Computed values

Within DFT-PBEsol, VWCO (R3m) is found to have a cell volume per atom of 10.2 Å³ per atom.
CuAu-ordered GaAs0.5P0.5 (P-4m2) was studied in r2SCAN+D3(BJ), where its cell volume per atom equals 21.4 Å³ per atom.
quartz (silica) (P3121) (biaxial ε∥ = +1.5%, (0001) plane) was studied in Vashishta (force field), where its cell volume per atom equals 12.8 Å³ per atom. In experiments on unstrained SiO2 (P3221), the volume is 12.56 Å³/atom (298 K, diffraction).
2H-SiC (P63mc) (+3% biaxial strain in the (0001) plane) was studied in EDIP (force field), where its cell volume per atom equals 10.8 Å³ per atom. Measurements on unstrained SiC (P63mc) find a volume of 10.34 Å³/atom (diffraction).
NiAs-type SnCu (biaxial ε∥ = +1.2%, (0001) plane) was studied in SevenNet-l3i5 (machine-learned potential), where its cell volume per atom equals 19.5 Å³ per atom. In the lab, unstrained SnCu (P63/mmc) shows a volume of 19.33 Å³/atom (diffraction).
D022 TaGa3 was studied in DFT-r2SCAN, where its cell volume per atom equals 15.6 Å³ per atom. When it is measured, the volume is 16.05 Å³/atom (diffraction).
B2 ZrRu was studied in DFT-r2SCAN, where its cell volume per atom equals 17.4 Å³ per atom. In the lab, ZrRu (Pm-3m) shows a volume of 17.16 Å³/atom (diffraction).
Within spline MEAM (force field), molybdenum (Mo) is found to have a cell volume per atom of 15.9 Å³ per atom. In the lab, Mo (Im-3m) shows a volume of 15.57 Å³/atom (diffraction).